Crystal, Symmetry, System, Functional, Remark, Result, observed
ordered Mg3In0.75Ga0.25, P4/mmm, "neutral indium-on-magnesium antisite defect (In_Mg) (site 5 of 5), vs. pure elements, 32 atoms/cell", GGA-PBEsol, -, formation energy -0.08 eV, -
Ba4Au2S4BrCl, P2/m, -, HSE, doubtful: it includes the strain energy of another functional's geometry, energy of mixing from Ba2AuS2Br and Ba2AuS2Cl in the R-3m structure 20.37 meV/atom, -
Rh3Sn intermetallic, I4/mmm, -, SCAN+rVV10, doubtful: it includes the strain energy of another functional's geometry, formation energy -0.25 eV per atom, -
Fe6BSi2, P31m, "neutral iron-site vacancy (V_Fe) (14-fold site), periodic cell with 27 atoms", HSE, -, density of states within about 0.4 eV of the Fermi level 0.251 states/eV per atom; spin polarisation near the Fermi level -40.67 %; net spin moment of the cell 40.88 μB; largest spin moment on one atom 2.727 μB, -
ordered Ta2W0.5Mo2.5, P4/mmm, "neutral molybdenum-site vacancy (V_Mo) (site 1 of 3), vs. pure elements, 40 atoms/cell", SG4, doubtful: it includes the strain energy of another functional's geometry, formation energy 3.71 eV, -
PdNi3 intermetallic, R-3m, -, r²SCAN, -, density of states within about 0.2 eV of the Fermi level 1.174 states/eV per atom; mean Fermi velocity 3.144 10⁵ m/s; spin polarisation near the Fermi level -73.19 %; largest spin moment on one atom 0.867 μB, -
CeNi2As2, P4/nmm, "(100) surface, 4.2 Å film", optPBE-vdW, doubtful: it includes the strain energy of another functional's geometry, surface energy 0.96 J/m², -
Ta2WMo3N4, P4mm, -, MACE-MPA-0 (machine-learned potential), -, bulk modulus 312 GPa, -
tin(II) sulfide, I4/m, "(100) surface, 11.1 Å slab", HISS, -, calculated band gap 2.04 eV, "bulk SnS (orthorhombic layered, Pnma): band gap = 1.15 eV (80 K, optical absorption)"
Sn2InSbSe5, Cmc21, "two-dimensional structure, layer number N = 1", rVV10, -, formation energy -0.23 eV per atom, -
BaPt2In intermetallic, R-3m, "(11-20) surface, 6.9 Å slab", r²SCAN, -, surface energy 0.88 J/m², -
Hf2FeN2 (hafnium iron nitride), I4/mmm, -, PET-OMat-S (machine-learned potential), -, volume 11.7 Å³ per atom, -